## monoclinic BiVO4 (P2/m)
MACE-MPA-0 (machine-learned potential) results
remark: doubtful: it relaxed to a cell whose proportions differ from the given one's by over 8%
shear modulus (Hill average): 70.08 GPa
Young's modulus (Hill average): 184.1 GPa
Poisson's ratio (Hill average): 0.313
longitudinal speed of sound in a polycrystal: 6.092 km/s
transverse speed of sound in a polycrystal: 3.177 km/s
elastic Debye temperature: 451.1 K

## fcc Al
MEAM (force field) results
shear modulus (Hill average): 29.37 GPa
Young's modulus (Hill average): 78.46 GPa
energy relative to the hcp structure: -29.52 meV/atom
Poisson's ratio (Hill average): 0.336
longitudinal speed of sound in a polycrystal: 6.621 km/s
transverse speed of sound in a polycrystal: 3.293 km/s
lab value: shear modulus = 25 GPa (fcc, 298 K), Young's modulus = 69 GPa (wire), Poisson's ratio = 0.34, longitudinal speed of sound = 6.42 km/s (298 K), transverse speed of sound = 3040 m/s (298 K, rolled)